{"compound": "AsIn3Sb2", "space_group": "Imm2", "method": "r²SCAN", "bulk modulus K [GPa]": 50}
{"compound": "HgPbTe2", "space_group": "P4/mmm", "system": "same cell size and shape as CdHgTe2", "method": "GGA-PBEsol", "bulk modulus K [GPa]": 81}
{"compound": "LaAg5", "space_group": "P6/mmm", "method": "MACE-MPA-0 (machine-learned potential)", "bulk modulus K [GPa]": 66}
{"compound": "Co", "space_group": "Fm-3m", "experimental value": "bulk modulus 187 GPa (fcc)", "method": "r²SCAN", "bulk modulus K [GPa]": 213}
{"compound": "AlInN3Y", "space_group": "P21", "method": "SevenNet-l3i5 (machine-learned potential)", "bulk modulus K [GPa]": 139}
{"compound": "Ga3LuO6", "space_group": "R3", "method": "SevenNet-l3i5 (machine-learned potential)", "bulk modulus K [GPa]": 170}
{"compound": "Cd2STe", "space_group": "P3m1", "method": "PBE+D3", "bulk modulus K [GPa]": 47}
{"compound": "FeISb", "space_group": "Pmn21", "method": "SevenNet-0 (machine-learned potential)", "remark": "doubtful: it relaxed to a cell whose proportions differ from the given one's by over 8%", "bulk modulus K [GPa]": 56}
{"compound": "K2NbO6Sb", "space_group": "Fm-3m", "method": "MACE-MPA-0 (machine-learned potential)", "bulk modulus K [GPa]": 149}
{"compound": "Sb", "space_group": "Im-3m", "experimental value": "Sb (trigonal, R-3m): bulk modulus 40.4 GPa (single crystal, 295 K, Reuss value from single-crystal elastic constants)", "method": "GGA-PBE", "bulk modulus K [GPa]": 58}
{"compound": "N2NbTa", "space_group": "Imm2", "method": "GGA-PBE", "bulk modulus K [GPa]": 326}
{"compound": "Na2NiO2", "space_group": "I4/mmm", "method": "AM05", "bulk modulus K [GPa]": 32}
{"compound": "In2PAs", "space_group": "P3m1", "method": "GGA-PBE", "bulk modulus K [GPa]": 53}
{"compound": "HgY", "space_group": "Pm-3m", "method": "PET-OMat-S (machine-learned potential)", "bulk modulus K [GPa]": 63}
{"compound": "AlInO3", "space_group": "R-3c", "method": "PW91", "bulk modulus K [GPa]": 182}
{"compound": "HgSe2Sn", "space_group": "R-3m", "method": "LDA", "bulk modulus K [GPa]": 67}
{"compound": "Cr2ReWZr2", "space_group": "C2/m", "method": "GGA-PBEsol", "bulk modulus K [GPa]": 222}
{"compound": "wurtzite CdSe", "experimental value": "bulk modulus 53 GPa (wurtzite)", "method": "PBE+rVV10L", "bulk modulus K [GPa]": 48}
{"compound": "Al4Te2SeS", "space_group": "P3m1", "method": "PET-OMAD-S+D3(BJ) (machine-learned potential)", "bulk modulus K [GPa]": 35}
{"compound": "AgBaCoIn2", "space_group": "I4mm", "method": "SevenNet-0 (machine-learned potential)", "bulk modulus K [GPa]": 46}
{"compound": "AlB2Cu2", "space_group": "Cmmm", "method": "SevenNet-l3i5 (machine-learned potential)", "bulk modulus K [GPa]": 172}
{"compound": "CFe2Li2S", "space_group": "P4mm", "method": "MACE-MPA-0 (machine-learned potential)", "bulk modulus K [GPa]": 60}
{"compound": "Cr2AlVSe6", "space_group": "R3", "method": "MACE-MPA-0 (machine-learned potential)", "bulk modulus K [GPa]": 52}
{"compound": "BeZn3S4", "space_group": "P3m1", "method": "GGA-PBEsol", "bulk modulus K [GPa]": 82}
{"compound": "α-SeSn", "experimental value": "bulk modulus 31 GPa (isothermal)", "method": "LDA", "bulk modulus K [GPa]": 39}
{"compound": "Mg2SSe", "space_group": "P-4m2", "method": "RPBE", "bulk modulus K [GPa]": 47}
{"compound": "Lu2RuCoC2", "space_group": "Pmmm", "method": "MACE-MPA-0 (machine-learned potential)", "bulk modulus K [GPa]": 150}
{"compound": "Mg5Se4Te", "space_group": "Imm2", "method": "PET-OMAD-S (machine-learned potential)", "bulk modulus K [GPa]": 43}
{"compound": "PtS4Ti", "space_group": "P2/m", "method": "PET-MAD-S 1.6+D3(BJ) (machine-learned potential)", "bulk modulus K [GPa]": 39}
{"compound": "AlInPSb", "space_group": "Pmm2", "method": "LDA", "bulk modulus K [GPa]": 63}
{"compound": "PbTe2Zn", "space_group": "R-3m", "method": "PET-OMAD-S (machine-learned potential)", "bulk modulus K [GPa]": 49}
{"compound": "B4WZr", "space_group": "P-6m2", "method": "PET-OMat-S (machine-learned potential)", "bulk modulus K [GPa]": 253}